| Crystal | Space group | System | Functional | Remark | Result | lab value |
|---|---|---|---|---|---|---|
| BiSbI6 | R3 | ultrathin sheet, 2 layers | PBEsol+D3 | - | ionization potential 6.25 eV | - |
| CaGaAl2As | P3m1 | (11-20) surface, 6.3 Å film | LDA | - | work function 4.17 eV | - |
| TaVTi2O8 | Immm | - | BLYP | - | density of states within about 0.4 eV of the Fermi level 0.321 states/eV per atom; spin polarisation near the Fermi level 86.61 %; largest spin moment on one atom 1.649 μB; energy of mixing from TaTiO4 and VTiO4 in the Cmmm structure -65.77 meV/atom | - |
| TiTaSi2 | P-6m2 | - | LDA | - | density of states within about 0.4 eV of the Fermi level 0.478 states/eV per atom | - |
| HfSi | P63/mmc | (11-20) surface, 7.5 Å film | GGA-PBE | - | surface energy 1.63 J/m² | - |
| Janus SnSSe | - | ultrathin sheet, 4 layers | PBEsol+D3 | doubtful | electron affinity 5.72 eV | - |
| MnNa2Cl4(010) surface | Pbam | 6.0 Å film | SevenNet-0 (machine-learned potential) | - | surface energy 0.25 J/m² | - |
| InCu3O2 | R-3m | - | GGA-PBEsol | without LO-TO splitting | top optical phonon 600 cm⁻¹ | - |
| Hf3TiO8 | Immm | - | GGA-PBEsol | - | energy of formation -3.49 eV per atom | - |
| H4MnO2Cl2 | C2/m | - | GGA-PBE | - | volume 14.2 Å³ per atom | volume = 13.22 Å³/atom (diffraction) |
| titanium monosilicide(010) surface | Cmmm | 8.3 Å film | GGA-PBE | doubtful: it includes the strain energy of another functional's geometry | surface energy 1.24 J/m² | - |
| Al2ZnMg2Si3N8 | Pm | - | LDA | - | energy of formation -1.34 eV per atom | - |
| wurtzite gallium monoarsenide | P63mc | point defect Zn_Ga, 1 in 24 | GGA-PBE | - | computed gap between filled and empty levels 0.000 eV | - |
| zuktamrurite (iron diphosphide) | - | (010) face, 8.5 Å film | GGA-PBE | doubtful | surface energy 1.70 J/m² | - |
| NaCl-type silver monochloride | - | - | GGA-PBEsol | - | computed widest gap near the Fermi level 0.722 eV; computed gap between filled and empty levels 0.722 eV | band gap = 3.2 eV (298 K) |
| ZnCdPF | P-6m2 | - | LDA | - | density of states within about 0.4 eV of the Fermi level 0.086 states/eV per atom | - |
| BiSbTe3 | P2/m | - | PET-MAD-S 1.6+D3(BJ) (machine-learned potential) | - | energy of formation -0.22 eV per atom | - |
| WVSi4 | Cmmm | - | PET-OMat-S (machine-learned potential) | - | bulk modulus 190 GPa | - |
| NiCoFe(010) surface | Imm2 | 8.7 Å film | PW91 | - | work function 4.44 eV | - |
| V2BiTaLi4O12 | R3 | - | GGA-PBEsol | doubtful | mean electron mass 2.88 electron masses | - |
| platinum disulphide(001) surface | Pnnm | 9.2 Å film | GGA-PBEsol | - | work function 5.03 eV | - |
| B3 zinc monoxide(110) surface | - | 8.2 Å film | RPBE | doubtful: it includes the strain energy of another functional's geometry | surface energy 0.73 J/m² | - |
| CuPt-ordered InGaSb2 | R3m | Mg substituting for Ga, 1 in 7 | PET-OMat-S (machine-learned potential) | - | substitution energy -0.12 eV | - |
| Al2In4As3Sb3 | P1 | neutral point defect V_As (site 2 of 3), 24-atom cell, from the pure elements | PBEsol+D3(BJ) | doubtful: it includes the strain energy of another functional's geometry | defect formation energy 2.82 eV | - |
| TiMoN | I-4m2 | (100) surface, 4.2 Å film | LDA | doubtful: it includes the strain energy of another functional's geometry | surface energy 2.29 J/m² | - |
| Al3In3AsPSb4 | Cm | - | HSEsol | doubtful: it includes the strain energy of another functional's geometry | energy of mixing from In3Al3As2Sb4 and In3Al3P2Sb4 in the Cm structure 0.003 meV/atom | - |
| ordered Ba0.5Sr0.5NbO3 | Cmmm | neutral point defect H_i, 30-atom cell | GGA-PBEsol | - | largest shift of a host atom 0.525 Å | - |
| W2Hf2C3 | R-3m | point defect Cl_C (next to 3 Hf and 3 W), 1 in 12 | GGA-PBE | - | substitution energy 3.22 eV | - |
| elemental phosphorus | - | point defect Sb_P in a sheet, under +0.8% of biaxial strain in its plane, 12.5% Sb | GGA-PBE | - | height between the outermost atoms 2.588 Å; mean distance from the doped site to its 3 nearest neighbours 2.559 Å; change in area per atom 0.000 % | - |
| CuZrSiAs(100) surface | P4/nmm | 7.3 Å film | LDA | - | density of states within about 0.2 eV of the Fermi level 0.513 states/eV per atom | - |
| Al2GaP2As | P3m1 | (11-20) surface, 5.9 Å film | PBEsol+D3(BJ) | - | computed smallest direct gap 0.389 eV | - |
| PtSnS4 | P2/m | ultrathin sheet, 2 layers | PW91 | - | ionization potential 6.05 eV | - |